First-principles data

compound & space group & system & functional & volume [Å³ per atom] & experimental value \\
\hline
Ti$_{2}$Cu$_{3}$ & P4/nmm, No. 129 & +1.2% (001) biaxial strain & r2SCAN & 13.7 & unstrained Ti2Cu3 (P4/nmm): volume 13.67 Å³/atom (diffraction) \\
ordered Mg$_{5}$N$_{2}$Se$_{0.5}$S$_{1.5}$ & P1, No. 1 & - & HSE12s+SOC & 15.0 & - \\